Compound	Space group	Theory	Volume [A^3/atom]	measured
TlYTe4	P4/nmm	r²SCAN+rVV10	31	-
antifluorite Be<sub>2</sub>B	-	GGA-PBEsol	8	volume 8.49 Å³/atom (diffraction)
V<sub>3</sub>Na<sub>8</sub>KO<sub>3</sub>S<sub>9</sub>	Cmc2<sub>1</sub>, no. 36	HSE06 hybrid DFT	22	-
Ga<sub>3</sub>Hg<sub>2</sub>Cu<sub>3</sub>Ge<sub>4</sub>Te<sub>16</sub>	P-4, no. 81	HSE06 hybrid DFT	32	-
MoGeSi	P4/nmm, no. 129	r2SCAN meta-GGA	14	-
Pd-Be-Zn compound Pd<sub>3</sub>BeZn<sub>2</sub>	P4/mmm, no. 123	GGA-PBEsol	13	-
Co6Ni8CuGa	I4/mmm	r2SCAN meta-GGA	11	-
Sb<sub>4</sub>TeS<sub>5</sub>	Pmn2<sub>1</sub>, no. 31	r²SCAN+D4	27	-
La<sub>3</sub>NaGeTe<sub>3</sub>	Pm-3m, no. 221	r²SCAN+rVV10	33	-
InZn<sub>2</sub>PSe<sub>2</sub>	R3m, no. 160	r²SCAN+rVV10	24	-
Y2Ir3Ge5	P4mm	r2SCAN meta-GGA	18	-
ScMoB<sub>2</sub>O<sub>6</sub>	R-3, no. 148	r2SCAN meta-GGA	10	-